(102)-oriented GaIn2Na surface [#123]; PBEsol; work function φ 3.30 eV
(10-10)-oriented Ti2SiN surface [#194]; r²SCAN; surface energy γ 1.63 J m⁻²
Ir7Tm4Ge6 [#229]; r²SCAN; density 14.34 g cm⁻³; energy relative to competing phases -126 meV/atom; DOS at the Fermi level 0.29 per eV per atom
Zr8O2N3 [#12]; r²SCAN; bulk modulus 186 GPa
LiP5 [#33]; BSE on r2SCAN; phosphorus K-edge XANES linear dichroic signal 0.37 Mb; Bethe-Salpeter exciton binding energy Eb of the first P 1s absorption peak 0.1 eV
ordered InSb0.5P0.5 [#115], temperature: 300; r2SCAN+rVV10; maximum directional lattice thermal conductivity at 300 K from the Boltzmann transport equation with r2SCAN 10.46 W/mK; Tr(κL)/3 of the isotopically pure material at 300 K (BTE, r2SCAN functional) 9.29 W/mK; proportion of heat-carrying phonon scattering due to four-phonon interactions in an r2SCAN BTE calculation at 300 K 19.6 %; Λ50 at 300 K (phonon BTE, r2SCAN) 138.6 nm; lattice thermal conductivity κa at 300 K from r2SCAN BTE calculations 10.46 W/mK; b-axis lattice thermal conductivity at 300 K from the Boltzmann transport equation with r2SCAN 10.46 W/mK
CuIn2PS2 [I-4m2]; HSE06; lattice contribution to the a-axis thermal conductivity at 300 K (HSE06 + BTE) 8.94 W/mK; bb component of the lattice thermal conductivity tensor at 300 K (BTE with HSE06 force constants) 8.94 W/mK; κL,c (300 K, BTE, HSE06) 7.30 W/mK; Λ50 at 300 K (phonon BTE, HSE06) 228.6 nm; directionally averaged lattice thermal conductivity κL of the isotopically pure crystal at 300 K from the HSE06 phonon BTE 8.42 W/mK; fraction of the scattering of heat-carrying phonons arising from four-phonon (4ph) processes in an HSE06 Boltzmann transport calculation at 300 K 20.3 %
NaNiIO6 [P312]; r2SCAN+U+rVV10; density 4.73 g cm⁻³; energy relative to competing phases 22 meV/atom
In2SnO5 [I41/amd]; HSE06; computed Eg (direct) 2.31 eV
AlGe2As [#122]; r2SCAN+rVV10; atomic volume 23.4 Å³ per atom
Mg4Sb2O9 [#165]; r²SCAN; Debye velocity vD 4.75 km s⁻¹; max. P-wave velocity VP over all directions 7.70 km s⁻¹; minimum sound velocity over all directions 3.95 km s⁻¹; Zac (polycrystalline) 37.2 MRayl; minimum lattice thermal conductivity at 300 K (Cahill model) 1.41 W/mK
Au11Mn3 [#12]; r²SCAN; density 16.23 g cm⁻³; energy relative to competing phases 2 meV/atom; cohesive energy 3.56 eV/atom; DOS at the Fermi level 0.29 per eV per atom
CaAc2Ge2 [P4/mbm]; r2SCAN+rVV10; heat of formation -0.85 eV/atom
Pb2CaO3 [#62], temperature: 300, mass of: Pb, mass: 118.7; Boltzmann equation in r2SCAN+rVV10, with Pb's mass set to 118.7; average lattice thermal conductivity at 300 K (BTE, r2SCAN) with the atomic mass of one element changed 4.45 W/mK; maximum directional κL at 300 K from the r2SCAN phonon Boltzmann transport equation with one element's mass modified 7.28 W/mK; lattice thermal conductivity along the least conductive direction at 300 K (BTE, r2SCAN, one element's atomic mass modified) 1.63 W/mK; ratio of maximum to minimum directional lattice thermal conductivity at 300 K from the Boltzmann transport equation with r2SCAN and an altered atomic mass for one element 4.47; isotopically pure average lattice thermal conductivity at 300 K (r2SCAN, BTE, one element's mass changed) 4.48 W/mK; mean relative phonon linewidth at 300 K (BTE, r2SCAN, one element's mass changed) 2.46 %
(111)-oriented Sn7Co3 surface [#229], without spin polarization; r²SCAN; surface energy γ 0.64 J m⁻²
Bi2O2S [#58]; r2SCAN+rVV10; maximum directional lattice thermal conductivity at 300 K from the Boltzmann transport equation with r2SCAN 2.27 W/mK
GaHgSbTe [#24]; HSEsol; net spin moment 0.00 μB/atom
Cu3SbTe4 [#121]; r2SCAN+rVV10; Λ50 at 300 K (phonon BTE, r2SCAN) 73.6 nm; proportion of heat-carrying phonon scattering due to four-phonon interactions in an r2SCAN BTE calculation at 300 K 16.1 %
(0001)-oriented Al5W surface [#182]; r²SCAN; surface energy γ 1.74 J m⁻²
NdYCl3 [C2/m]; r²SCAN; electronic dielectric permittivity εel (r2SCAN meta-GGA) 7.20
(10-1)-oriented Tb3Sb2Te surface [#15]; r2SCAN+rVV10; surface energy γ 0.71 J m⁻²
LaRbSe4 [#125]; strained cells' levels (r2SCAN, without spin-orbit coupling); deformation potential Ξ of the conduction band 1.1 eV
GaCd2AgSe4 [#8]; HSE06; computed Eg (direct) 0.67 eV [lab value: GaCd2AgSe4 (Pmn21): band gap = 1.7 eV (293 K, optical absorption edge)]
Hf4C3O [#65]; r²SCAN; net spin moment 0.00 μB/atom
AgTbOSe [#129]; r²SCAN; density 8.18 g cm⁻³; energy relative to competing phases 18 meV/atom
antiperovskite Co3SnC [Pm-3m]; OFR2; largest atomic magnetic moment 0.73 Bohr magnetons; spontaneous magnetization 0.48 T; magnitude of the spin polarization at the Fermi level 32 %; E(lowest non-FM order) − E(FM) 25 meV per magnetic atom
2H delafossite AlCuO2; HSE06; computed Eg (direct) 3.93 eV
Sc2MgTe4 [#227]; phonons at Γ and the response to a field (r2SCAN+rVV10); static permittivity entered in the AMSET transport calculation 15.3; effective polar optical phonon energy ħω_po 30 meV
InZn2AgS4 [#82]; DD-r2SCANH with spin-orbit coupling; computed bandgap energy 2.50 eV [lab value: Ag0.5In0.5ZnS2 (alloy): optical gap = 1.95 eV (solid solution of ZnS and AgInS2)]
Cs2TiO3 [Cmcm]; HSE06; net spin moment 0.00 μB/atom
MgMoN2 [P63/mmc]; PBEsol, with HSE06's band energies; acoustic phonon contribution to electron resistivity (to the nearest 5%) 5 %; electron momentum relaxation time 54 fs; best-axis electron mobility from a full-matrix-element calculation 260 cm2/V·s; magnitude of the Seebeck coefficient at an electron concentration of 10¹⁸ cm⁻³ in that model 540 uV/K; DOS effective mass m*d of electrons with HSE06 band energies 2.77 m_e; acoustic-phonon share of the inverse hole mobility 1/μh (nearest 5%) 0.00 %
(100)-oriented In6HgTe4 surface [#2]; r2SCAN+rVV10 (remark: perhaps lowered by a distortion); surface energy γ 0.34 J m⁻²